NbSeTe in P3m1, +2.25% (0001) biaxial strain by PBE+D3(BJ) (remark: doubtful) → density of states within about 0.4 eV of the Fermi level 0.757 states/eV per atom
WSSe, nanosheet, -2.4% in-plane biaxial strain by r²SCAN (remark: without LO-TO splitting) → highest zone-center phonon 429 cm-1
PtGe in F-43m, at the lattice parameters of SnGe by GGA-PBE → bulk modulus 9 GPa
WRuSi in P-62m by LDA (remark: doubtful: the average over energy may be far from the value at the Fermi level itself, and can even change the other way) → density of states within about 0.2 eV of the Fermi level 0.936 states/eV per atom
IrTe2 in C2/m, -1% (001) biaxial strain by r²SCAN → volume 24.0 Å³/atom [experimental value: unstrained IrTe2 (C2): volume = 23.77 Å³/atom (100 K, diffraction)]
Cs2LiInCl6 in R-3m, +0.8% biaxial strain in the (0001) plane by PET-OMAD-S+D3(BJ) (machine-learned potential) → energy relative to the unstrained cell 0.489 meV/atom, mean in-plane stress, positive in tension 0.372 GPa
T2-MgAl2C2 in P-3m1, -0.8% biaxial strain in the (11-20) plane by HSE06 → calculated smallest direct gap 3.841 eV
AlGaO3 in Cm, +1.6% (001) biaxial strain by GGA-PBE → lattice constant a 12.38 Å, lattice constant b 3.059 Å, lattice constant c 5.751 Å, density 4.549 g/cm³, mean distance to the nearest neighbour 1.851 Å, shortest distance from Ga to its first shell of neighbours 1.842 Å
CuI in Fm-3m by PET-OMat-S (machine-learned potential) (remark: doubtful: it includes the strain energy of another functional's geometry) → energy relative to the wurtzite structure 223.3 meV/atom
GeSi3 in P2/m, at the lattice parameters of SnSi3 by GGA-PBEsol → hole mass (harmonic mean over directions) 0.145 m_e
SnBeCTe in I2_12_12_1 by r²SCAN → calculated band gap 0.00 eV
MoSTe in R3m, -1% strain applied along the [1-100] axis by PET-OMat-S+D3(BJ) (machine-learned potential) → energy relative to the unstrained cell 0.977 meV/atom, uniaxial stress, positive in tension -1.739 GPa
Al3Ti2C4 in P6_3/mmc by MACE-MPA-0 (machine-learned potential) → bulk modulus 219 GPa
SnHfS4 in C2/m by rev-vdW-DF2 → mean distance from the Sn site to its 6 nearest neighbours 2.592 Å
CSi7 in Pm by PET-OMat-S (machine-learned potential) → bulk modulus 99 GPa
TiPbBa2O6 in Fm-3m by r²SCAN (remark: without LO-TO splitting) → highest zone-center phonon 735 cm-1
PdCo4Fe5 in P4/m by GGA-PBE → density of states within about 0.2 eV of the Fermi level 0.907 states/eV per atom, spin polarisation near the Fermi level -69.11 %, largest spin moment on one atom 2.778 μB
Cd2SO4 in P2/c by SevenNet-l3i5 (machine-learned potential) (remark: doubtful: it relaxed to a cell whose proportions differ from the given one's by over 8%) → bulk modulus 23 GPa
MgCdZnO3 in Cm by SCAN → electron effective mass 0.22 m_e
In2Ga3Sb5 in C2 by SevenNet-l3i5 (machine-learned potential) → bulk modulus 31 GPa
TiSi4C5 in R3m by PET-MAD-S 1.6 (machine-learned potential) → elastic constant C44 95.18 GPa, Poisson's ratio (Hill average) 0.220, longitudinal speed of sound in a polycrystal 10.61 km/s, transverse speed of sound in a polycrystal 6.357 km/s, elastic Debye temperature 945.0 K
In2Al2PAs3 in Pmm2 by GGA-PBE → formation energy -0.38 eV/atom
TiBaO3 in Amm2 by GGA-PBEsol → calculated band gap 2.34 eV [experimental value: TiBaO3 (perovskite, P4mm): band gap = 3.3 eV (approximate)]
W3NbS8 in Pmm2, at a pressure of 8 GPa by GGA-PBEsol → density of states within about 0.4 eV of the Fermi level 0.221 states/eV per atom